First-principles data

When In4Se3S (space group Pm-3m) (-1.5% uniaxial strain along [111]) is calculated with GGA-PBEsol, the electronic DOS in a window of about ±0.2 eV centered on the Fermi energy is 0.502 states/eV per atom, the strain-induced change in total energy is 0.342 meV/atom and the stress along the uniaxial loading direction (positive for tension) is -0.411 GPa.
We ran LDA on Sb2RuAlO6 (space group C2/m) and found that its electronic DOS in a window of about ±0.2 eV centered on the Fermi energy is 0.391 states/eV per atom and its highest spin moment of any atom is 0.001 μ_B.
When 1T-NbS2 (space group P-3m1) is calculated with r2SCAN+rVV10, the electronic DOS in a window of about ±0.2 eV centered on the Fermi energy is 0.605 states/eV per atom and the Fermi-surface average of vF is 4.442 10⁵ m/s.
We ran GGA-PBE on NiPt5Ge3Si (space group Amm2) (+2.25% [010]/[100] shear strain) and found that its electronic DOS in a window of about ±0.2 eV centered on the Fermi energy is 0.404 states/eV per atom, its strain-induced change in total energy is 1.345 meV/atom and its shear component of the stress tensor is 1.254 GPa.
We ran WC on Co2GeSi (space group P4/mmm) and found that its electronic DOS in a window of about ±0.2 eV centered on the Fermi energy is 0.572 states/eV per atom, its Fermi-surface average of vF is 3.705 10⁵ m/s, its spin polarization around the Fermi energy is -5.07 % and its highest spin moment of any atom is 0.411 μ_B.
We ran PBE+D3(BJ) on Pt3S2Se4 (space group P3m1) (+1% biaxial strain in the (0001) plane) (remark: doubtful) and found that its electronic DOS in a window of about ±0.2 eV centered on the Fermi energy is 0.189 states/eV per atom.
When Ge5Sn3 (space group P3m1) is calculated with GGA-PBEsol (remark: doubtful), the electronic DOS in a window of about ±0.2 eV centered on the Fermi energy is 0.071 states/eV per atom.
When SbBN2 (space group P-6m2) is calculated with rev-vdW-DF2, the electronic DOS in a window of about ±0.2 eV centered on the Fermi energy is 0.531 states/eV per atom and the Fermi-surface average of vF is 5.223 10⁵ m/s.
When PdCo (space group R-3m) is calculated with GGA-PBE, the electronic DOS in a window of about ±0.2 eV centered on the Fermi energy is 1.165 states/eV per atom, the Fermi-surface average of vF is 3.389 10⁵ m/s, the spin polarization around the Fermi energy is -75.61 % and the highest spin moment of any atom is 1.924 μ_B. In the lab, Co0.5Pd0.5 (alloy, Fm-3m) shows an ordered moment of 1.97 μB (for Co, magnetic diffuse neutron scattering).
When TiCuPbO4 (space group I4mm) is calculated with SCAN, the electronic DOS in a window of about ±0.2 eV centered on the Fermi energy is 0.116 states/eV per atom.
When RuSi2 (space group Fm-3m) is calculated with LDA+SOC, the electronic DOS in a window of about ±0.2 eV centered on the Fermi energy is 0.739 states/eV per atom and the Fermi-surface average of vF is 5.538 10⁵ m/s.
When Ni3Au3Sn2 (space group Amm2) is calculated with r²SCAN, the electronic DOS in a window of about ±0.2 eV centered on the Fermi energy is 0.565 states/eV per atom.